First-principles data

| formula | space group | method | cell volume per atom [Å^3/atom] | expt. |
|---|---|---|---|---|
| Sr2ZnIn3 | Cm, monoclinic | DFT-r2SCAN | 28.1 | - |
| CuCo4Se8 | F-43m | DFT-r2SCAN | 18.5 | - |
| YbPtP | P-6m2, hexagonal | DFT-r2SCAN | 19.1 | - |
| CaY4Si3O13 | P63, hexagonal | DFT-r2SCAN | 12.2 | - |
| cubic pyrochlore Y2Ge2O7 | - | DFT-r2SCAN | 11.1 | Y2Ge2O7 (P43212): volume = 13.01 Å³/atom (295 K, diffraction) |
| HfNi4Pd | F-43m, cubic | DFT-r2SCAN | 12.6 | - |
| RaY2NiO5 | Immm, orthorhombic | DFT-r2SCAN | 13.9 | - |
| orthorhombic BaSi2 | Pnma, orthorhombic | DFT-r2SCAN | 29.5 | volume = 29.03 Å³/atom (diffraction) |
| Fe13Pt3 | Pm-3m, cubic | DFT-r2SCAN | 12.7 | - |
| La4SiO2 | Cmcm | r²SCAN+rVV10 | 22.4 | - |
| MoRu8 | I4/mmm, tetragonal | DFT-r2SCAN | 13.8 | - |
| LaAu2Bi | P63/mmc, hexagonal | r²SCAN+rVV10 | 25.0 | - |
| AuIn3O6 | P-1 | r²SCAN+rVV10 | 12.2 | - |
| KLi2P | P6/mmm, hexagonal | DFT-HSE06 | 26.1 | - |
| Mg3Ag4 | I4/mmm | DFT-r2SCAN | 17.8 | - |
| YScSe3 | Pnma | r²SCAN+rVV10 | 24.0 | - |
| MgBe2As2 | P-3m1, trigonal | DFT-r2SCAN | 15.9 | - |
| YMn8Fe4 | Cm, monoclinic | DFT-r2SCAN | 14.3 | - |
| Bi2Sb2Se3 | R-3m | r²SCAN+D4 | 29.5 | - |
| Mn3O2F4 | P42/mnm, tetragonal | r²SCAN+U | 11.8 | - |
| Th3C2Br | P63/mmc, hexagonal | DFT-r2SCAN | 22.3 | - |
| CuGaTeS | Cc, monoclinic | r²SCAN+rVV10 | 22.3 | - |
| Y3GaO | Cmcm | DFT-r2SCAN | 21.1 | - |
| MgHfN2 | I41/amd | r²SCAN+rVV10 | 11.1 | - |